Computed values

ReMo3S5Te2Se (Pm) was studied in rev-vdW-DF2, where its Se–neighbour distance averaged over the 3 closest atoms equals 2.531 angstrom and its Te–neighbour distance averaged over the 3 closest atoms equals 2.740 angstrom. Within LDA, monoclinic CoGe (C2/m) is found to have a cell length a of 11.44 angstrom, a b-axis length of 3.672 angstrom, a lattice parameter c of 4.821 angstrom, a ρ_calc of 8.753 g cm⁻³, an average nearest-neighbor distance of 2.342 angstrom and a β (conventional cell) of 99.49 °. Experiment gives it a = 11.65, b = 3.807, c = 4.945 Å (on the paper's own axes) and a density of 8.24 g/cm³ (Ni3Sn4 type, pycnometric). Within WC, Ta8N5 (P4/mmm) is found to have a mean density of states in a window of roughly ±0.4 eV centred on E_F of 0.525 states/eV per atom. Within PBEsol, a neutral vacant Te site (next to 3 Sn) in SnTiS2Te2 (P3m1) (24-atom host supercell, chemical potentials taken from the elemental phases) (remark: doubtful: it includes the strain energy of another functional's geometry) is found to have a defect formation enthalpy ΔH_f of 0.30 eV. Within PBE, a (001) film of FeCo3 (about 8 Å thick ({111} on the underlying cubic axes), with Cu for the outermost Fe) is found to have a mean density of states in a window of roughly ±0.2 eV centred on E_F of 1.101 states/eV per atom, a spin polarization near the Fermi level of -69.84 % and a largest local spin magnetic moment μ_spin of 1.720 Bohr magnetons. Within PBEsol, Pd2SiGe(010) surface (Pmc21) (thickness t = 12.3 Å) is found to have a surface energy σ of 1.77 J m-2. A neutral Zn vacancy (site 2 of 4) in Zn4S2SeTe (Pm) (32-atom cell) was studied in LDA, where its total spin magnetic moment of the cell equals 0.002 Bohr magnetons and its largest local spin magnetic moment μ_spin equals 0.001 Bohr magnetons. niobium monophosphide(110) surface (I41md) (thickness t = 5.9 Å) was studied in WC, where its workfunction equals 3.65 eV. Within PBE, SnMnGe (P4/nmm) (remark: not the ground state) is found to have a minimum optical phonon frequency ω_min at the Γ point (imaginary modes negative) of -43.74 cm-1. Ni5Pd (P2/m) was studied in MACE-MPA-0 (machine-learned potential), where its minimum optical phonon frequency ω_min at the Γ point (imaginary modes negative) equals 100.4 cm-1. A two-dimensional structure of SnSb2Te4 (in-plane strain ε_xx = ε_yy = +1%) was studied in HSE06, where its ionisation energy equals 5.08 eV. A two-dimensional structure of 1T-titanium(IV) selenide (1-layer slab) was studied in rev-vdW-DF2 (remark: doubtful), where its workfunction equals 5.48 eV. Cs2NF(100) surface (Imm2) (thickness t = 7.4 Å) was studied in PBE, where its EA equals 3.33 eV. Bi on the Se site in a sheet of PtSnS2Se2 (dopant: Bi, 25%) was studied in LDA (remark: doubtful), where its mean density of states in a window of roughly ±0.4 eV centred on E_F equals 0.278 states/eV per atom. Sn4SrBa3O12 (Pmm2) was studied in PBEsol, where its E_form equals -2.31 eV atom⁻¹. GaAl5In6P10As2 (P1) was studied in HSE06@PBE, where its theoretical bandgap energy equals 1.82 eV. The (100) surface of VNbO4 (Imm2) (6.0 Å film) was studied in PBE, where its surface energy σ equals 0.41 J m-2. Within SevenNet-0 (machine-learned potential), a neutral vacant In site (site 1 of 3) in In3GaO6 (R3) (40-atom host supercell, chemical potentials taken from the elemental phases) is found to have a defect formation enthalpy ΔH_f of 7.66 eV. Within HSE06@PBE, a (11-20) thin film of potassium yttrium tetrafluoride (~8 Å thick, indexed on the ordered crystal's axes, outermost K replaced by Cs) is found to have an EA of 0.79 eV. Ni3Pd2 (C2/m) was studied in LDA, where its net spin moment equals 0.51 μB per atom. AlCdInO4 (R3m) was studied in PBE, where its volume per atom equals 12.7 A^3/atom. Within PET-OMat-S (machine-learned potential), the (010) surface of Sc2Nb2AuAg (Cm) (4.5 Å film) is found to have a surface energy σ of 1.51 J m-2. NiRuSi4 (C2/m) was studied in r²SCAN, where its mean density of states in a window of roughly ±0.4 eV centred on E_F equals 0.248 states/eV per atom. Within PBEsol, the (10-10) surface of wurtzite CdTe (P63mc) (12.1 Å film) is found to have a theoretical minimum direct energy gap of 1.199 eV. Experiment gives CdTe (P63mc) a band gap of 1.47 eV (film, UV-Vis absorption).